A Ga dopant on a Cu site (site 2 of 2) in enargite-type Cu₃SbS₄ (substitution level 1/12) was studied in DFT (PBEsol), where its energy of substitution equals -0.7 eV. Within rev-vdW-DF2, a sheet of BiSbS₂I₂ (Pmn2₁, orthorhombic) (2-layer-thick film) is found to have an ionisation energy of 5.8 eV. Within HISS, Y4AsPSe2 (P2/m) is found to have an electronic DOS in a window of about ±0.4 eV centered on the Fermi energy of 0.265 states/eV per atom. The (010) face of CsHgBrI₂ (P2₁/m, monoclinic) (16.8 Å slab) was studied in HSE06 hybrid DFT, where its ionisation energy equals 6.7 eV. Ni10HgAu (C2/m) was studied in DFT (PBEsol), where its average distance between Au and its 12 nearest neighbours equals 2.581 Å and its average distance between Hg and its 12 nearest neighbours equals 2.594 Å. The (112̄0) face of RbGdO₂ (R3̄m, rhombohedral) (3.5 Å slab) was studied in CHGNet 0.3.0 (machine-learned potential), where its surface energy γ equals 0.5 J/m^2. Within DFT (PBEsol), the (112̄0) face of Ca₂NiCu (R3m, rhombohedral) (4.0 Å slab) is found to have a calculated E_gap of 0.0 eV. Within DFT (PBEsol), YSc₃In₄N₈ (R3m, rhombohedral) is found to have a bulk modulus of 189 GPa. The (010) face of Ga₂AlAsTe₃ (Cm, monoclinic) (4.1 Å slab) was studied in DFT (PBEsol), where its ionisation energy equals 5.5 eV. As measured, Ga2Te5 (I4/m) has a smallest direct gap of 1.36 eV (film, optical absorption corrected for scattering). Within HSE06 hybrid DFT, a Mg dopant on a Te site (4-fold site) in Ga₂Te₅ (I4/m, tetragonal) (substitution level 1/40) is found to have a calculated largest spacing between adjacent energy levels near the Fermi level of 1.709 eV and a calculated E_gap (HOMO-LUMO) of 1.709 eV. Within DFT (PBEsol), the (100) face of CaGeO₃ perovskite (Pnma, orthorhombic) (8.0 Å slab) is found to have a conduction band minimum below the vacuum level of 4.4 eV. Be₂Si₂NAs₃ (C2, monoclinic) was studied in PBEsol0, where its lowest photon energy hν with α ≥ 10 μm⁻¹ equals 3.435 eV, its reflectivity at 589 nm equals 26.59 %, its n at 589 nm equals 3.129, its extinction coefficient k at 589 nm equals 0.002, its n at 193 nm equals 2.797 and its extinction coefficient k at 193 nm equals 2.738. The (110) face of NbFeIrAl (F4̄3m, cubic) (4.3 Å slab) was studied in HISS, where its vacuum work function equals 4.7 eV. A neutral Pt vacancy defect in CaPt₃B (P3̄1m, trigonal) (30 atoms/cell) was studied in r2SCAN meta-GGA, where its electronic DOS in a window of about ±0.4 eV centered on the Fermi energy equals 0.309 states/eV per atom. Within DFT (PBEsol), Ca₆VS₄O₄ (I4/mmm, tetragonal) is found to have a mean atomic volume of 19 Å3/atom. An Au dopant on a Zn site in Ca₂Mg₃Zn (R3̄m, rhombohedral) (substitution level 1/4) was studied in r2SCAN+SOC, where its energy of substitution equals -1.2 eV.